Computed values

Compound, Space group, Case, Theory, Remark, Result, measured
Al3GaIn2N6, "P3m1, No. 156", -, DFT-LDA, -, density 6.638 g/cm³; mean distance to the nearest neighbour 2.096 Å; lattice constant a 3.002 Å; lattice constant c 14.88 Å; mean distance from the In site to its 6 nearest neighbours 2.255 Å, -
In3Sc2YN6, "P3m1, No. 156", -, GGA-PBEsol, -, mean electron effective mass 0.50 electron masses, -
MgCu2La2, "P4/mbm, No. 127", -, GGA-PBE, -, formation energy -0.20 eV per atom, -
V2YRbO6, "P4/mmm, No. 123", -, r²SCAN, -, density of states at the Fermi level 0.275 states/eV per atom; spin polarisation near the Fermi level 100 %; largest spin moment on one atom 0.845 μB, -
PbZrO3, Amm2, -1.6% biaxial strain in the (010) plane, r²SCAN, -, mean electron effective mass 0.34 electron masses, -
PtCo, "Pm-3m, No. 221", -, LAK, doubtful: it includes the strain energy of another functional's geometry, formation energy -0.12 eV per atom, PtCo (P4/mmm): formation enthalpy = -25 kJ/mol (thermochemical compilation)
InAlO3, P63/mmc, -, GGA-PBE, doubtful, birefringence (extraordinary less ordinary index) -0.049, -
ordered In0.5Ga0.5P0.5As0.5, "Pmm2, No. 25", under biaxial strain of -1.5% in the (001) plane, GGA-PBE, -, volume 24.6 Å³ per atom, -
YbNaS2, "R-3m, No. 166", -2% [0001] uniaxial strain, SevenNet-0+D3(BJ) (machine-learned potential), doubtful: it relaxed to a cell whose proportions differ from the given one's by over 8%, volume 21.8 Å³ per atom, unstrained YbNaS2 (R-3m): volume = 22.07 Å³/atom (diffraction)
ordered Ta0.75Nb0.25C, "Pm-3m, No. 221", -, GGA-PBEsol, without LO-TO splitting, highest zone-center phonon frequency 617 cm⁻¹, -
bismuth orthovanadate, "P-4m2, No. 115", -, GGA-PBE, -, volume 12.4 Å³ per atom, BiVO4 (Pbcn): volume = 13.44 Å³/atom (diffraction)
Heusler Co2MnGe, -, -, r²SCAN, -, net magnetic moment 1.26 μB per atom, saturation moment per atom = 1.28 μB